Computed values

Compound, Symmetry, Case, measured, Method, Remark, Formation energy per atom [eV per atom]
Bi5SbSe3Te6, Cm, "free-standing 2D crystal, 1L", -, PET-OMAD-S+D3(BJ) (machine-learned potential), -, -0.13
H4NI, P4/nmm, -, H4NI (Fm-3m): formation enthalpy = -201.4 kJ/mol (298 K), RPA@r2SCAN, -, -0.45
Zr2Nb2B3, C2/m, -, -, DFT (r2SCAN), -, -0.55
Nb2HfN, P4/nmm, -, -, PET-OMat-S (machine-learned potential), -, -0.85
MoW6, Fmmm, -, -, DFT (r2SCAN), -, 0.00
NbMn2Ge, Ama2, -, -, PET-OMat-S (machine-learned potential), -, -0.13
Mn5RbS8, C2/m, -, -, DFT (PBEsol), -, -0.74
AgCu3V6, Amm2, -, -, DFT (PBEsol), doubtful: it relaxed to a cell whose proportions differ from the given one's by over 8%, 0.07
V2Se3, P-1, -, -, DFT (r2SCAN), not the ground state, -1.00
ordered SbSe1.5S0.5, Cm, -, -, PET-OMat-S+D3(BJ) (machine-learned potential), -, -0.24
Sr4RbCs3Sb4, I4mm, -, -, hybrid DFT (HSE06), -, -0.90
Ca2Cs2PAs, P4mm, -, -, DFT (LDA), doubtful: it includes the strain energy of another functional's geometry, -0.89
TiVWMn, F-43m, -, -, MACE-MPA-0 (machine-learned potential), -, -0.12
Zr5Ge3N, P63/mcm, -, -, DFT (r2SCAN), -, -1.19
VSi2, Fddd, -, "VSi2 (P6422): formation enthalpy = -112 kJ/mol (give or take 0.021, by high-temperature calorimetry)", WC, doubtful: it includes the strain energy of another functional's geometry, -0.21
Mo2W2Ta3, P-1, -, -, TM, doubtful: it includes the strain energy of another functional's geometry, -0.08